| crystal | symmetry | case | experiment | functional | volume [A^3/atom] |
|---|---|---|---|---|---|
| Mo₃Ti₃C₂P₄ | P3̄m1 | - | - | GGA-PBEsol | 13.0 |
| VAsO₅ | P1̄ | - | VAsO5 (P21/c): volume 11.92 Å³/atom (298 K, diffraction) | PBE+D3(BJ) | 15.0 |
| hcp Ta | - | - | Ta (P-421m): volume 18.34 Å³/atom (diffraction) | DFT-LDA | 17.5 |
| ζ′-SnAu₅ | - | - | volume 17.88 Å³/atom (diffraction) | PET-OMat-S (machine-learned potential) | 18.9 |
| Ag₂BaO₂ | P3̄m1 | - | - | GGA-PBE | 18.1 |
| GaB3PSb2As | Pm | - | - | GGA-PBEsol | 17.0 |
| AlGaAsSb | R3m | (0001) biaxial strain, ε = +1% | - | GGA-PBE | 27.1 |
| BiNbK₂O₆ | Fm3̄m | - | - | MACE-MPA-0 (machine-learned potential) | 14.4 |